DFT results

ZrSiN2O (space group Cc)
functional: GW (G0W0@PBE)
calculated E_gap: 5.0 eV

tetragonal BaSrZr2O6 (space group P4/mmm)
functional: SevenNet-l3i5 (machine-learned potential)
volume per atom: 15 Å³ per atom

tetragonal GeSi2 (space group I4_1/amd)
functional: PBE
formation energy from the elements: 0.0 eV/atom

6R-tantalum(IV) selenide
functional: LDA
electronic density of states near the Fermi level (within about 0.4 eV): 0.542 states/eV per atom

orthorhombic InGaAsP (space group Pmm2), 3/3 SL
functional: PBE
In–neighbour distance averaged over the 4 closest atoms: 2.599 angstrom

CsCl-type LiAg (space group Pm-3m)
functional: SevenNet-0 (machine-learned potential)
incompressibility: 40 GPa

monoclinic MnCoAs2P2 (space group P2/m), 1/1 SL
functional: PBEsol
volume per atom: 14 Å³ per atom

PdRuNi2Ge2Si2 (space group Pm), 2 + 2 superlattice
functional: PBE
Ru–neighbour distance averaged over the 5 closest atoms: 2.465 angstrom
Pd–neighbour distance averaged over the 5 closest atoms: 2.534 angstrom

trigonal InGaB2P2Sb2 (space group P3m1), 1/1 SL
functional: PET-MAD-S 1.6 (machine-learned potential)
VRH shear modulus G: 49.39 GPa
VRH-averaged elastic modulus E: 123.5 GPa
C11: 159.5 GPa
C12: 49.49 GPa
C13: 27.98 GPa
C33: 213.5 GPa

trigonal HgZnSSe (space group P3m1)
functional: r2SCAN
length of lattice vector a: 4.086 angstrom
c-axis lattice parameter: 6.739 angstrom
ρ_calc: 6.427 g/cm³
average distance from each atom to its closest neighbor: 2.421 angstrom
Hg–neighbour distance averaged over the 4 closest atoms: 2.580 angstrom

monoclinic Zr2S2SeTe (space group Cm)
functional: LDA
remark: doubtful: it includes the strain energy of another functional's geometry
formation energy from the elements: -1.4 eV/atom

trigonal CdMgZn2Se2S2 (space group P3m1), 4/4 SL
functional: PET-OMat-S+D3(BJ) (machine-learned potential)
formation energy from the elements: -0.8 eV/atom

Al2GeI2, sheet, two layers, parallel, I over I
functional: PBE+D3(BJ)
work function φ: 4.5 eV

rhombohedral YbRbSSe (space group R3m)
functional: PBEsol+D3(BJ)
remark: doubtful: it includes the strain energy of another functional's geometry
formation energy from the elements: -1.4 eV/atom

Sb2Se2Te, sheet, two layers, parallel, Se over Se
functional: HSE06
electron affinity χ: 4.6 eV

vanadium(IV) sulfide (VS2), isolated sheet, double layer, interlayer rotation 180°, S–S eclipsed across the interface
functional: PBEsol
electronic density of states near the Fermi level (within about 0.2 eV): 0.688 states/eV per atom

trigonal CdHgSTe (space group P3m1)
functional: PET-OMat-S (machine-learned potential)
formation energy from the elements: -0.3 eV/atom

orthorhombic InAlNAs (space group Pmm2)
functional: PET-OMat-S (machine-learned potential)
volume per atom: 19 Å³ per atom

CdI2, sheet, two layers, parallel, I over I
functional: PBE+D3(BJ)
electron affinity χ: 3.9 eV

rhombohedral CdZnAsI (space group R3m)
functional: SevenNet-0 (machine-learned potential)
remark: doubtful: it relaxed to a cell whose proportions differ from the given one's by over 8%
volume per atom: 35 Å³ per atom

dibismuth tritelluride (Bi2Te3), isolated sheet, parallel bilayer, Te-on-Bi stacking
functional: LDA
ionisation energy: 5.2 eV

orthorhombic TiVSiGe (space group Pmmn), 1/1 SL
functional: PBEsol
volume per atom: 14 Å³ per atom

zirconium disulphide (ZrS2), isolated sheet
functional: HSEsol
calculated direct gap E_g,dir: 2.539 eV

diindium trisulfide (In2S3), isolated sheet, bilayer, parallel stacking, S over S
functional: HSEsol
ionisation energy: 7.5 eV

trigonal CrMoN2 (space group P3m1), 4/4 SL
functional: SevenNet-0 (machine-learned potential)
formation energy from the elements: -0.5 eV/atom

trigonal Ga2NP (space group P3m1)
functional: r2SCAN
remark: doubtful: it includes the strain energy of another functional's geometry
formation energy from the elements: -0.3 eV/atom

GaCBr, sheet
functional: PBE+D3(BJ)+SOC
work function φ: 5.5 eV

wurtzite CdS (space group P63mc)
functional: Stillinger-Weber (force field)
volume per atom: 25 Å³ per atom
experimental value: volume = 25.12 Å³/atom (diffraction)

Cd4Zn2Se3S3 (space group Pc), 2 + 2 superlattice
functional: PET-OMAD-S (machine-learned potential)
formation energy from the elements: -0.6 eV/atom

tetragonal SnPbSeTe (space group P4/mmm)
functional: r2SCAN
volume per atom: 31 Å³ per atom

orthorhombic CrNi3 (space group Pmmn)
functional: AM05
remark: not the ground state
calculated E_gap: 0.0 eV

CoNiTe4 (space group P-3m1), 1 + 1 superlattice
functional: PBE
electronic density of states near the Fermi level (within about 0.4 eV): 0.516 states/eV per atom